Calculated properties

With PET-OMAD-S (machine-learned potential), we obtain for Nb5Si3 (space group I4/mcm) (uniaxial [100] strain of -1.5%) a volume of 15.7 Å³/atom. Experimentally, unstrained Nb5Si3 (I4/mcm) has a volume of 15.91 Å³/atom (diffraction).
With HSE, we obtain for AuGaGeSe4 (space group I-4) a volume of 25.1 Å³/atom.
Calculations on C2F6Hg2O6S2 (space group P-1) (under an applied pressure of 1.5 GPa) with SevenNet-0+D3(BJ) (machine-learned potential) yield a volume of 13.6 Å³/atom. Experimentally, C2F6Hg2O6S2 (P-1) at ambient pressure has a volume of 15.53 Å³/atom (diffraction).
With GGA-PBEsol, we obtain for NaYO2 (space group R-3m) a volume of 13.7 Å³/atom. Experiment gives NaYO2 (C2/c) a volume of 13.62 Å³/atom (diffraction).
Calculations on Hf5Ga2C3 (space group R-3m) with r²SCAN yield a volume of 15.4 Å³/atom.
With HSE, we obtain for Sr2CuAuIn4 (space group Amm2) a volume of 25.4 Å³/atom.
With GGA-PBEsol, we obtain for Ta2O5 (space group C2/m) (under an applied pressure of 12 GPa) a volume of 12.8 Å³/atom. Measurements on Ta2O5 (Pmmm) at ambient pressure find a volume of 12.73 Å³/atom (diffraction).
With DFT-LDA, we obtain for NiAs-type TiTe (space group P63/mmc) a volume of 20.2 Å³/atom. When it is measured, the volume is 20.34 Å³/atom (diffraction).